According to r²SCAN0, Lu8Y7SbO24 (space group P-3m1, no. 164) has an atomic volume of 14.6 Å³/atom.
At the DFT-r2SCAN level, Ba2VO4 (space group P21/c, no. 14) shows a ΔHf of -2.99 eV per atom.
At the a fit to the RPA's screening (on r²SCAN's bands) level, Mg3SeS2 (space group Cc) shows a range-separation parameter μ of 1.17 Å⁻¹.
At the DFT-HSE06 level, InGa3O6 (space group Cm, no. 8) shows a computed Eg of 3.68 eV. Experiment gives In0.5Ga1.5O3 (alloy, monoclinic beta-Ga2O3 type (dominant), C2/m) a band gap of 4.55 eV (film).
According to r²SCAN, against HSE06's band edges, Ag on Cd's site in MgCdSi2P4 (space group I-4) has a donor level below the CBM of 1.85 eV, an acceptor ionisation energy (EA − EV) of 0.79 eV, an energy separation between the deepest defect level and the nearest band edge of 0.79 eV, a defect-related photoluminescence (PL) peak energy of 1.20 eV and a classical capture barrier of 2.77 eV.
At the a learned potential, on slabs that it relaxed and DFT didn't level, Ba2Ni5Ge4 (space group C2/m, no. 12) shows a weighted surface energy ⟨γ⟩ from the Wulff construction (slabs optimised with an ML potential, not with DFT) of 0.98 J/m², an area fraction of the dominant facet family in the Wulff shape (MLIP-relaxed slabs, no DFT relaxation) of 40 %, a flatness of the Wulff polyhedron based on surface slabs relaxed only with a machine-learned force field of 1.67, an elongation of the Wulff polyhedron based on surface slabs relaxed by a machine-learned force field instead of DFT of 1.05 and a sphericity Ψ of the Wulff construction from slabs optimized with a machine-learned interatomic potential and not with DFT of 0.88.
At the DFT-r2SCAN level, the (201) Nb2WB2 surface (space group P4/mbm, no. 127) shows an electron work function of 4.48 eV.
At the DFT-HSE06 level, cubic perovskite KCaF3 shows a computed direct gap Eg^dir of 8.53 eV. Experiment gives KCaF3 (Pnma) a band gap of 10.86 eV.
According to r²SCAN+rVV10, the (120) surface of Cu2CdSiSe3S (space group Pmn21) has an E_surf of 0.39 J/m².
According to DFT-r2SCAN, AgCu2SbS4 (space group I-42m, no. 121) has an atomic volume of 20.8 Å³/atom.
At the r²SCAN+rVV10 level, LiSi2As3 (space group Cc) shows a rigidity modulus of 33 GPa and a Young's modulus of elasticity of 84 GPa.
At the DFT-r2SCAN level, AuSn3Se2 (space group I4/mmm, no. 139) shows a ΔHf of -0.30 eV per atom.
At the r²SCAN+U+rVV10 level, Ni2SiO4 olivine shows a ΔHf of -2.04 eV per atom. In the lab, Ni2SiO4 (Pnma) shows a formation enthalpy of -334.35 kcal/mol (298 K).
At the r²SCAN+rVV10 level, PbGe2I6 (space group R-3) shows a compression modulus of 17 GPa.
According to r²SCAN+rVV10, AgIrS2 (space group R-3m, no. 166) has an atomic volume of 19.4 Å³/atom.
According to RPBE, the (100) HfGa surface (space group Pbcm, no. 57) (remark: on (100), next to Hf) has a dissociation barrier of adsorbed CO2 (RPBE) of 0.76 eV and an ETS for CO2 dissociation in RPBE of -0.47 eV.